C3H6ClN3O4 (Cmc21): theory against experiment

Volume: calculated: r²SCAN+rVV10 9.68 Å³/atom | expt.: 10.23 Å³/atom (293 K, diffraction)